First-principles data

At the PBEsol+DMFT level, VWCN (space group Amm2, orthorhombic) shows a largest lasting moment of a d shell in the paramagnet of 0.086 μB, a largest instantaneous moment of a d shell of 1.724 μB and a mass enhancement of the quasiparticles of 1.149.
According to HSE, Mg3AuAl3Si2 (space group P-62m, hexagonal) has a calculated band gap of 0.00 eV.
According to GGA-PBEsol, CsBaN3O6 (space group R3) (remark: doubtful) has a hole mass (harmonic mean over directions) of 3.273 m_e.
At the GGA-PBEsol level, Ga4BP4Sb (space group R3m, rhombohedral) (P = 6 GPa) shows a lowest optical phonon at the zone centre (negative if imaginary) of 33.42 cm⁻¹.
According to BEEF-vdW, scheelite-type ScVO4 (space group I41/a) has a volume of 10.9 Å³ per atom. As measured, ScVO4 (I41/amd) has a volume of 11.79 Å³/atom (296 K, diffraction).
According to HSE, SiCO4 (space group P1, triclinic) has a calculated band gap of 8.32 eV.
According to DFT-LDA, MoCo3 (space group I4/mmm, tetragonal) has a calculated band gap of 0.00 eV.
At the HISS level, C15 NbCr2 (space group Fd-3m) (+1.5% biaxial strain in the (001) plane, other dimensions held) shows a lowest optical phonon at the zone centre (negative if imaginary) of 187.0 cm⁻¹.
At the r2SCAN+D3(BJ)-ATM level, NbOClBr2 (space group C2, monoclinic) shows a lowest optical phonon at the zone centre (negative if imaginary) of 37.18 cm⁻¹, a mean electronic relative permittivity of 4.195 and a long-wavelength refractive index (mean over directions) of 2.048.
At the HSE06+BSE level, NaGeCl3 (space group R3c) (+2.25% biaxial strain in the (0001) plane) shows a binding energy of the lowest direct exciton of 1.272 eV, an energy of the lowest bright exciton of 3.751 eV and a refractive index at 589 nm with excitons of 1.911.
According to HSE, Sr3ZnIn2 (space group P4/mmm, tetragonal) (lattice parameters set to Sr3MgIn2 values) has a calculated band gap of 0.00 eV.
According to GGA-PBEsol, ZnV2O6 (space group Amm2, orthorhombic) has a formation energy of -2.11 eV per atom.
According to r2SCAN+D3(BJ)-ATM, BaY2O4 (space group Fd-3m, cubic) (remark: without LO-TO splitting) has a highest zone-center phonon frequency of 569 cm⁻¹.
At the r2SCAN+D3(BJ) level, InBr2Cl (space group P1, triclinic) shows a density of 4.311 g/cm³, a mean distance to the nearest neighbour of 2.613 Å, a lattice constant a of 6.590 Å, a lattice constant b of 6.656 Å, a lattice constant c of 7.339 Å and a mean distance from the In site to its 6 nearest neighbours of 2.639 Å.
According to GGA-PBEsol, Ba3Sc2O6 (space group I4/mmm) has a bulk modulus of 103 GPa.
At the GGA-PBEsol level, NbAuAg (space group Cmme, orthorhombic) shows a volume of 17.0 Å³ per atom.